{"compound": "Th2VS5", "space_group": "Pbam", "method": "r2SCAN meta-GGA", "theoretical bandgap [eV]": 0.17}
{"compound": "tetragonal scheelite VBiO4", "space_group": "I4_1/a, tetragonal", "method": "DD-r2SCANH with spin-orbit coupling", "theoretical bandgap [eV]": 3.34}
{"compound": "ZnLi2GeO4", "space_group": "I-4, tetragonal", "method": "HSE06 hybrid DFT", "theoretical bandgap [eV]": 5.01}
{"compound": "RuTiMn2O6", "space_group": "R3, rhombohedral", "method": "HSE06 hybrid DFT", "theoretical bandgap [eV]": 1.43}
{"compound": "Tl2CO3", "space_group": "C2/m, monoclinic", "method": "HSE06 hybrid DFT", "theoretical bandgap [eV]": 3.60}
{"compound": "BiNa3", "space_group": "Fm-3m, cubic", "method": "HSE06 hybrid DFT", "theoretical bandgap [eV]": 0.18, "measured": "BiNa3 (P63/mmc): band gap 0.3 eV (film, 2 layers, 5 K, scanning tunnelling spectroscopy)"}
{"compound": "Al2Ag3Te4I", "space_group": "I-4m2, tetragonal", "method": "DD-RSH-CAM with spin-orbit coupling", "theoretical bandgap [eV]": 1.69}
{"compound": "CuTaB2O6", "space_group": "P-1, triclinic", "method": "HSE06 hybrid DFT", "theoretical bandgap [eV]": 3.31}
{"compound": "Hg2TlLi3Te4", "space_group": "R3m, rhombohedral", "method": "HSE06 hybrid DFT", "theoretical bandgap [eV]": 0.79}
{"compound": "NbCuO3", "space_group": "C2/m, monoclinic", "method": "HSE06 hybrid DFT", "theoretical bandgap [eV]": 2.21, "measured": "band gap 1.89 eV (powder, diffuse reflectance)"}
{"compound": "Ga2BaSiS6", "space_group": "P1, triclinic", "method": "HSE06 hybrid DFT", "theoretical bandgap [eV]": 3.75, "measured": "Ga2BaSiS6 (alloy, R3): band gap 3.75 eV"}
{"compound": "WMnMg2O6", "space_group": "R3, rhombohedral", "method": "HSE06 hybrid DFT", "theoretical bandgap [eV]": 3.37}
{"compound": "AgCsSi2Te4", "space_group": "P2/m, monoclinic", "method": "r2SCAN+rVV10", "theoretical bandgap [eV]": 0.00}
{"compound": "RuPdF6", "space_group": "R-3, rhombohedral", "method": "r2SCAN+rVV10", "theoretical bandgap [eV]": 0.48}
{"compound": "AgBr2", "space_group": "P-1, triclinic", "method": "HSEsol", "theoretical bandgap [eV]": 1.68}
{"compound": "Cs2Se", "space_group": "P4/nmm", "method": "HSE06 hybrid DFT", "theoretical bandgap [eV]": 2.81}